Task: estimate the PET-OMat-S (machine-learned potential) result for Ga2Al2PN3 [Fmm2].
Answer: compression modulus 139 GPa

Q: What does AM05 give for Sr₂MnO₄ [I4/mmm, #139] (remark: not the ground state)?
A: The net spin moment is 0.43 Bohr magnetons per atom.

Task: estimate the PBE result for AgLiTcCl6 [R3] (remark: doubtful).
Answer: density of states within about 0.4 eV of the Fermi energy 0.808 states/eV per atom

Task: estimate the PBE result for the (100) surface of TaW [P2/m] (3.8 Å film).
Answer: mean distance to the closest neighbouring atom 2.540 angstrom, extent of the slab's atomic coordinates along the surface normal 2.485 angstrom and smallest interatomic separation 2.323 angstrom

Task: estimate the r²SCAN result for the (100) surface of ZnO [P42/mnm] (8.3 Å film).
Answer: E_vac − E_VBM 5.68 eV
Experiment gives ZnO (P63mc) an ionisation energy of 7.7 eV (hole-blocking layer, quoted as HOMO level).

Q: What does PBEsol give for the (1 0 0) θ-Al₂Cu surface [I4/mcm, #140] (6.0 Å film)?
A: The work function is 4.54 eV.

Q: What does HSE06@PBE give for a neutral S vacancy (site 4 of 5) in W2Mo2S5Se3 [P3m1] (36-atom cell)?
A: The calculated largest gap near EF is 0.819 eV and the calculated occupied-unoccupied gap is 0.819 eV.

Q: What does PBE give for CoAg [R-3m, #166]?
A: The net spin moment is 0.85 Bohr magnetons per atom.

Task: estimate the r2SCAN+D4 result for the neutral hydrogen interstitial (Hᵢ) in RbLuO₂ [R-3m, #166] (28-atom cell).
Answer: net μ_spin per cell 1 μ_B and largest atomic spin magnetic moment 0.076 μ_B

Q: What does PBE give for YGaSc3InN6 [Cm] (remark: doubtful)?
A: The electron effective mass m* is 0.41 m_e.

Q: What does LDA give for ferroelectric orthorhombic zirconia (remark: doubtful: it includes the strain energy of another functional's geometry)?
A: The ΔEf is -3.88 eV/atom.
Experiment gives ZrO2 (phase not stated) a formation enthalpy of -3.732 eV/atom (298 K).

Q: What does r²SCAN give for the (10-10) vanadium aluminum carbide MAX phase surface [P6₃/mmc, #194] (10.1 Å film)?
A: The work function is 3.90 eV.

Q: What does r²SCAN give for half-Heusler lithium zinc arsenide?
A: The volume is 17.2 Å³/atom.

Q: What does LDA give for Sn₂SiGeO₈ [Immm, #71]?
A: The calculated energy band gap is 0.94 eV.

Q: What does r²SCAN give for substitutional aluminum on the mercury site (Al_{Hg}) in stannite-type Cu₂HgGeS₄ (under +1.5% of biaxial strain in the (001) plane, 1 in 4)?
A: The substitution energy is -1.19 eV.

Task: estimate the r2SCAN+rVV10 result for Cs₄LiAgV₂O₈ [Cm, #8] (remark: doubtful: it includes the strain energy of another functional's geometry).
Answer: formation energy referenced to the Cmc21 phases of Cs₂LiVO₄ and Cs₂AgVO₄ 5.893 meV atom⁻¹

Q: What does r2SCAN+rVV10 give for substitutional antimony on the tin site (Sb_{Sn}) (site 3 of 3) in Sn₃PtSe₈ [P2/m, #10] (1 in 6) (remark: doubtful: it includes the strain energy of another functional's geometry)?
A: The substitution energy is 0.95 eV.

Task: estimate the r2SCAN+SOC result for the (11-20) TiHfCN surface [R3m, #160] (9.5 Å film) (remark: doubtful: it includes the strain energy of another functional's geometry).
Answer: specific surface energy 3.34 J/m^2

Task: estimate the SevenNet-l3i5+D3(BJ) (machine-learned potential) result for cadmium metaarsenate (CdAs₂O₆) [P-31m, #162].
Answer: volume 11.3 Å³/atom
In the lab, it shows a volume of 10.91 Å³/atom (293 K, diffraction).

Task: estimate the PBEsol result for a sheet of TiSn4S10.
Answer: E_vac − E_VBM 6.42 eV

Q: What does PBE+D3(BJ) give for SnMoSe2S2 [Pm]?
A: The ΔEf is -0.46 eV/atom.

Task: estimate the SevenNet-0 (machine-learned potential) result for the (11-20) facet of magnesium silicon nitride (MgSiN₂) [R3m, #160] (6.2 Å film).
Answer: specific surface energy 1.05 J/m^2

Task: estimate the RPBE result for the (1 1 1) fluorite-type nickel disilicide surface (18.7 Å film).
Answer: density of states within about 0.2 eV of the Fermi energy 0.306 states/eV per atom

Task: estimate the SevenNet-0 (machine-learned potential) result for cubic tantalum carbide.
Answer: volume 11.3 Å³/atom
Experimentally, TaC (Fm-3m) has a volume of 11.04 Å³/atom (diffraction).

Q: What does SevenNet-0+D3(BJ) (machine-learned potential) give for the (11-20) ordered Mg₀.₅Zn₀.₅O surface [P3m1, #156] (8.2 Å film)?
A: The specific surface energy is 1.46 J/m^2.

Task: estimate the vdW-DF-cx result for substitutional iron on the aluminum site (Fe_{Al}) (site 2 of 4) in ordered AlSe₀.₇₅S₀.₂₅ [P3m1, #156] (1 in 16) (remark: doubtful).
Answer: net μ_spin per cell 3 μ_B

Q: What does LDA give for the (11-20) ordered In₀.₅Al₀.₅Sb surface [R3m, #160] (11.1 Å film)?
A: The calculated smallest valence-to-conduction band gap at the same k-point is 0.728 eV.

Q: What does r2SCAN+D3(BJ) give for Al₂B₂P₃N [Fmm2, #42]?
A: The orientationally averaged effective hole mass (harmonic average) is 0.395 m_e and the formation energy referenced to the P-4m2 phases of AlBN₂ and AlBP₂ is 157.6 meV atom⁻¹.

Task: estimate the PET-OMAD-S (machine-learned potential) result for InGa₂P₂Sb [P3m1, #156].
Answer: volume 24.3 Å³/atom

Task: estimate the MACE-MPA-0 (machine-learned potential) result for a neutral carbon-site vacancy (V_{C}) in Si₂COS [Cc, #9] (30-atom cell, from the pure elements).
Answer: formation energy 0.80 eV

Task: estimate the r²SCAN result for Sc₈Te [P-62m, #189].
Answer: density of states within about 0.4 eV of the Fermi energy 1.033 states/eV per atom

Q: What does PBE give for the (11-20) ordered ZnS₀.₂Se₀.₈ surface [R3m, #160] (6.0 Å film)?
A: The E_vac − E_VBM is 5.77 eV.